Compound & Space group & Case & Functional & Remark & Result & measured \\
\hline
Li$_{2}$PtH$_{4}$ & I4/mmm & - & PET-MAD-S 1.6 (machine-learned potential) & - & volume 9 Å³ per atom & - \\
Fr6H2Br3Cl & Cm & - & r2SCAN & - & mean electronic relative permittivity 2.665; long-wavelength refractive index (mean over directions) 1.632 & - \\
Ba$_{2}$CoO$_{3}$ & Immm & - & HSE06 & doubtful & calculated band gap 2.1 eV & - \\
boron monoselenide (BSe) & R$\bar{3}$m & biaxial ε$_{∥}$ = -0.8%, (0001) plane & r2SCAN+D4 & doubtful: the cell may not be fully relaxed & volume 16 Å³ per atom & - \\
MgHfIrAl & F$\bar{4}$3m & - & PBEsol+D3(BJ)-ATM & - & mean electron mass 1.24 electron masses & - \\
ScPtRhIn & F-43m & - & SCAN & - & density of states within about 0.2 eV of the Fermi level 0.688 states/eV per atom; mean Fermi velocity 4.802 10⁵ m/s & - \\
CuGePTe & R3m & - & HSEsol & - & volume 22 Å³ per atom & - \\
MgAgZn2 & P4/mmm & - & HSE06 & - & calculated band gap 0.0 eV & - \\
NiAs-type MgTe & P63/mmc & +1.5% biaxial strain in the (11-20) plane & PBEsol & - & lowest optical phonon at the zone centre (negative if imaginary) 88.96 cm⁻¹; mean electronic relative permittivity 9.089; long-wavelength refractive index (mean over directions) 3.015 & - \\
AgNCO & P21/m & -1.5% uniaxial strain along [100] & r2SCAN+D3(BJ) & - & energy relative to the unstrained cell 0.286 meV/atom; uniaxial stress, positive in tension -0.428 GPa & - \\
Hg4SSeTe2 & I-42m & +2.4% uniaxial strain along [110] & PBEsol0+SOC & - & energy relative to the unstrained cell 2.793 meV/atom; uniaxial stress, positive in tension 1.204 GPa & - \\
GdIr2Si2 & I4/mmm & +1% biaxial strain in the (001) plane & LDA+U & - & density of states within about 0.4 eV of the Fermi level 0.349 states/eV per atom; largest spin moment on one atom 6.931 μB & - \\
La$_{2}$RuGaSb & P4/mmm & - & HSE06 & - & density of states within about 0.2 eV of the Fermi level 0.248 states/eV per atom & - \\
Ti$_{6}$Al$_{3}$C$_{2}$N & Cm & - & OFR2 & - & volume 13 Å³ per atom & - \\
lithium hydroxide (LiOH) & Ama2 & - & HSE06 & - & lattice constant a 5.075 Å; lattice constant b 4.287 Å; lattice constant c 4.266 Å; density 1.714 g/cm³; mean distance to the nearest neighbour 1.301 Å; mean distance from O to its nearest neighbour 0.966 Å & LiOH (tetragonal, P4/nmm): density 1.46 g/cm³ (298 K) \\
Ta2Si & P4/nmm & - & PET-OMat-S (machine-learned potential) & - & volume 17 Å³ per atom & - \\
zinc metastannate (ZnSnO$_{3}$) & C2/m & - & vdW-DF-cx & doubtful: it includes the strain energy of another functional's geometry & energy of formation -1.6 eV per atom & - \\
C54 titanium digermanide & Fddd & ε = -1.5% along [001], all other strain components zero & HSE06 & - & lowest optical phonon at the zone centre (negative if imaginary) 97.70 cm⁻¹ & - \\
Ti2MoAlC2 & P3m1 & - & MACE-MPA-0 (machine-learned potential) & - & volume 13 Å³ per atom & - \\
SrBaNI & P$\bar{3}$m1 & - & PET-MAD-S 1.6 (machine-learned potential) & without LO-TO splitting & top optical phonon 394 cm⁻¹ & - \\
1T-NiTe2 & P-3m1 & - & HSEsol+SOC & - & calculated band gap 0.0 eV & band gap 0 eV (a metal, no gap) \\
LaFe2Ga2 & I4/mmm & - & WC & - & net moment 0.7 μB per atom & - \\
Sc$_{4}$C$_{2}$SbP & P$\bar{6}$m2 & - & PET-OMat-S (machine-learned potential) & - & elastic constant C44 50.15 GPa; Poisson's ratio (Hill average) 0.280; longitudinal speed of sound in a polycrystal 6.253 km/s; transverse speed of sound in a polycrystal 3.458 km/s; elastic Debye temperature 446.2 K & - \\
CsLiO & P4/nmm & - & PET-OMat-S (machine-learned potential) & - & shear modulus (Hill average) 8.65 GPa; Young's modulus (Hill average) 21.22 GPa; elastic constant C11 70.58 GPa; elastic constant C12 8.02 GPa; elastic constant C13 1.05 GPa; elastic constant C33 8.06 GPa & - \\
YTlSSe & P$\bar{6}$m2 & - & LDA & - & calculated smallest direct gap 2.118 eV & - \\
cobalt disilicide (CoSi$_{2}$) & P4/mmm & - & PBEsol & - & net moment 0.0 μB per atom & - \\
Rb2AuCl & Cmcm & +2.4% uniaxial strain along [010] & TM & - & energy relative to the unstrained cell 1.501 meV/atom; uniaxial stress, positive in tension 0.576 GPa & - \\
SrMg2Au & Cmcm & - & HSE06 & - & bulk modulus 35 GPa & - \\
MnPb & P2$_{1}$3 & - & PBEsol & - & density of states within about 0.2 eV of the Fermi level 0.918 states/eV per atom; spin polarisation near the Fermi level -47.31 %; largest spin moment on one atom 3.288 μB & - \\
YAgS$_{2}$ & P$\bar{4}$2$_{1}$m & - & LDA & - & calculated smallest direct gap 1.192 eV & - \\
NbRu5 & Cmmm & - & r2SCAN & - & calculated band gap 0.0 eV & - \\
Mg2Zn3S5 & I-4m2 & - & PBEsol & - & energy of formation -1.1 eV per atom & - \\